compound, symmetry, case, theory, remark, result, lab value
Mg2TiGeO6, R3, -1% uniaxial strain along [0001], DFT (LDA), -, "strain energy per atom 0.843 meV per atom; uniaxial stress (+ tensile, − compressive) -2.486 GPa", -
BaI2, Fm-3m, -, DFT-PBEsol, -, mean atomic volume 45 A^3/atom, BaI2 (Pnma): volume 42.18 Å³/atom (diffraction)
3R-WS2, R3m, -1% biaxial strain in the (10-10) plane, PBE+D3(BJ), -, c-axis lattice parameter 17.94 angstrom; theoretical density 8.032 g cm⁻³; mean distance to the closest neighbouring atom 2.401 angstrom; minimum distance from W to its nearest neighbors 2.401 angstrom; longest W–X distance (X = first-shell neighbor) 2.410 angstrom; strain component in the direction normal to (10-10) 0.286 %, "unstrained WS2 (3R, R3m): a = 3.16, c = 18.45 Å, density 7.73 g/cm³"
wurtzite silicon carbide, -, "+1.5% biaxial strain in the (0001) plane, other dimensions held", DFT-PBE, -, theoretical E_gap 2.4 eV, "unstrained SiC (2H, P63mc): band gap 3.2 eV"
Zr3Ge3N8, R3, -, DFT (r2SCAN), doubtful, directionally averaged hole effective mass (harmonic mean) 2.126 m_0, -
manganese(II) oxide (MnO), R-3m, -1.5% biaxial strain in the (0001) plane, DFT (r2SCAN), -, average electron effective mass 0.33 m_0, -
CsPbClBr2, P4/mmm, -, PBE+D3(BJ), -, average electron effective mass 0.21 m_0, -
niobium dioxide (NbO2), C2/m, -, DFT (LDA), -, electronic density of states near the Fermi level (within about 0.4 eV) 0.317 states/eV per atom, -
Mo6PtAl, Pm-3, "+1.6% biaxial strain in the (110) plane, other dimensions held", DFT-PBEsol, -, strain energy per atom 13.71 meV per atom; average in-plane stress (tensile positive) 9.068 GPa, -
MgZn3O4, P3m1, -1% biaxial strain in the (0001) plane, GW (G0W0@PBEsol), -, theoretical E_gap 2.5 eV, "Mg0.25Zn0.75O (alloy, wurtzite, P63mc): band gap 3.8 eV (film, 300 K, optical absorption)"
rock-salt TiN, Fm-3m, -3% biaxial strain in the (001) plane, DFT (LDA), -, electronic density of states near the Fermi level (within about 0.2 eV) 0.363 states/eV per atom; average electron speed at the Fermi level 7.879 10⁵ m/s; strain energy per atom 44.84 meV per atom; average in-plane stress (tensile positive) -28.32 GPa, -
GeSb2S4, R3m, -, rVV10, doubtful: the gap is so narrow that the bands may be inverted, average electron effective mass 3.13 m_0, -
Mo2S3Se, C2/m, "+1.6% biaxial strain in the (100) plane, other dimensions held", PBE+D3(BJ), -, theoretical E_gap 0.7 eV, "Mo2S3Se (alloy, P63/mmc): optical gap 1.79 eV (1 layer, photoluminescence)"
Cu2InGaO4, P-3m1, -, DFT (r2SCAN), doubtful, directionally averaged hole effective mass (harmonic mean) 3.140 m_0, -
RuO2, P42/mnm, +1% biaxial strain in the (001) plane, DFT-PBEsol, -, mean atomic volume 10 A^3/atom, unstrained RuO2 (P42/mnm): volume 10.45 Å³/atom (diffraction)
GeSb2Se4, -, "ultrathin sheet, +2.4% biaxial strain in its plane", rev-vdW-DF2, -, strain energy per atom 7.846 meV per atom; mean in-plane stress (σxx + σyy)/2 (negative in compression) 2.585 N/m, -